monoclinic La15TcO16Se4S8 (Pm, No. 6) by r²SCAN -> calculated E_gap 1.8 eV
Li4Sc3Zr7Ir8Cu3Sn6Sb4 (Cm) by r²SCAN -> V/N 19 Å³/atom
tetragonal La3ThNb8Al16 (I4/mmm, No. 139) by r²SCAN -> E_f -0.4 eV/atom
orthorhombic LiAlAs4 (F222, No. 22) by HSE -> calculated minimum vertical gap between the valence and conduction bands 1.93 eV
orthorhombic In4GaAs5 (Imm2, No. 44) by r2SCAN+rVV10 -> V/N 27 Å³/atom
monoclinic RbZr5ON5 (P21/m, No. 11) by r²SCAN -> E_f -1.9 eV/atom
Mn4NiBiTe (Ima2) by r²SCAN -> E_f -0.2 eV/atom
orthorhombic CsAgHfTe3 (Cmcm, No. 63) by r2SCAN+rVV10 -> bulk modulus B_0 29 GPa
Y3As2O (P4/nmm) by r²SCAN -> theoretical density 5.52 g/cm3, formation energy with respect to competing phases 100 meV/atom, E_coh 5.68 eV/atom, total density of states (TDOS) at E_F 0.22 per eV per atom
Cs2Ru8Ir4Al7Ge3Si2 (I4/mmm) by r2SCAN+rVV10 -> net spin moment 0.0 μB per atom
trigonal Na4BaSrO4 (P-3m1, No. 164), (0001) surface plane by G0W0 from r2SCAN, with the vacuum from r2SCAN -> G0W0 ionization potential of the most stable surface 4.16 eV, electron affinity from one-shot GW -0.86 eV
monoclinic La2Cu2O5 (Pm, No. 6) by r2SCAN+U -> V/N 16 Å³/atom [experiment: La2Cu2O5 (Pbam): volume 12.44 Å³/atom (10 K, diffraction)]
trigonal Y18MnMo5O36 (P-3, No. 147) by r2SCAN+U (remark: the magnetic order is undecided) -> net spin moment 0.1 μB per atom
hexagonal Hf2Zr6B5AsN4 (P63/mmc, No. 194) by r²SCAN -> net spin moment 0.0 μB per atom
rhombohedral Ti2InSnC (R3m, No. 160) by r²SCAN -> bulk modulus B_0 117 GPa
orthorhombic BeAl2SiO6 (Pmna, No. 53) by r²SCAN -> G 148 GPa, Young's modulus 363 GPa
Mn5Fe2 (C2/c) by r²SCAN -> net spin moment 0.0 μB per atom
tetragonal Sr15Mg16Si16 (I4mm, No. 107) by r²SCAN -> bulk modulus B_0 44 GPa
monoclinic Co7Si18 (C2/m, No. 12) by RPBE -> adsorption energy of atomic hydrogen at the GGA-RPBE level -0.30 eV
Al8B4C3 (R-3c) by r²SCAN -> E_f -0.1 eV/atom
orthorhombic BaCu2TiS4 (Ama2, No. 40), (010) surface plane by r2SCAN+rVV10 -> E_vac − E_CBM (semilocal DFT) 2.74 eV, ionization potential (semilocal DFT) 4.35 eV
orthorhombic PaVO5 (Pnma, No. 62) by DD-r2SCANH with spin-orbit coupling -> minimum direct energy gap less the fundamental gap with the dielectric-dependent hybrid DD-r²SCANH 0.00 eV
triclinic Ti4Sb2S11 (P-1, No. 2) by r2SCAN+rVV10 -> theoretical density 3.28 g/cm3, formation energy with respect to competing phases 49 meV/atom, E_coh 4.59 eV/atom
Sr4IrO6 (R-3c), (11-20) surface by the study of adsorption in HSE06+D4 (starting from r2SCAN's structures) -> energy of adsorption of hydrogen from D4-corrected HSE06 -1.12 eV